First-principles data

## B8 MgTe
GGA-PBEsol results
εs: 19
measured: MgTe (β, wurtzite, P63mc): static permittivity = 6.1

## Ag1 Bi1 Br6 Li2 (R3, no. 146), under biaxial strain of +3% in the (0001) plane
r²SCAN+D3(BJ) results
εs: 15

## Be2 S1 Se4 Zn3 (R3m, no. 160)
r²SCAN results
εs: 9

## Mg2Ge2P3Sb (C2)
GGA-PBEsol results
remark: doubtful
εs: 14

## Ba1 S4 Sr3 (Cmmm, no. 65)
GGA-PBEsol results
εs: 13

## wolframite-type ScNbO4 (P2/c)
GGA-PBEsol results
εs: 27

## Al3 Ga2 P5 (R3m, no. 160)
r²SCAN results
εs: 10

## Ga1 Na1 S4 Sn1 (I-4, no. 82)
GGA-PBEsol results
εs: 8

## AcSBr (P4/nmm)
GGA-PBEsol results
εs: 12

## F4 Pd1 (Fdd2, no. 43), (001)-plane biaxial strain: +2.4%, cell clamped out of plane
r²SCAN results
remark: doubtful
εs: 5

## Br6 In1 Li1 Na2 (R3, no. 146)
r²SCAN results
εs: 7

## Au1 Ga1 Se2 (I-42m, no. 121)
GGA-PBEsol results
εs: 11

## Nb2 O6 Sr1 (C2/m, no. 12)
GGA-PBEsol results
εs: 15
measured: Nb2 O6 Sr1 (P21/c): static permittivity = 28 (polycrystal, 92% dense, 295 K, dielectric spectroscopy)

## Ba2BiNbO6 (C2/m)
r²SCAN+D3(BJ)-ATM results
εs: 232

## monoclinic H2CdO2, under biaxial strain of +3% in the (001) plane
GGA-PBEsol results
εs: 9

## Cd1 K1 Li1 S2 (P3m1, no. 156)
GGA-PBEsol results
εs: 9

## Al4 As1 In1 P4 (R3m, no. 160)
GGA-PBEsol results
εs: 11

## As2 O6 Sr1 (P-31m, no. 162)
r²SCAN results
εs: 10

## SrCa4CdS6 (C2/m)
GGA-PBEsol results
εs: 16

## Al1 As1 Ga4 P4 (Imm2, no. 44)
GGA-PBEsol results
εs: 13

## Cd1 Te5 Zn4 (R3m, no. 160)
GGA-PBEsol results
remark: doubtful
εs: 11

## Li1 Ru1 Si1 Ta1 (F-43m, no. 216)
GGA-PBEsol results
εs: 36

## Ca2 P2 Sn1 (Cmc2_1, no. 36)
GGA-PBEsol results
remark: doubtful
εs: 26

## K3 Sc3 Se5 Te1 (Cm, no. 8)
GGA-PBEsol results
εs: 16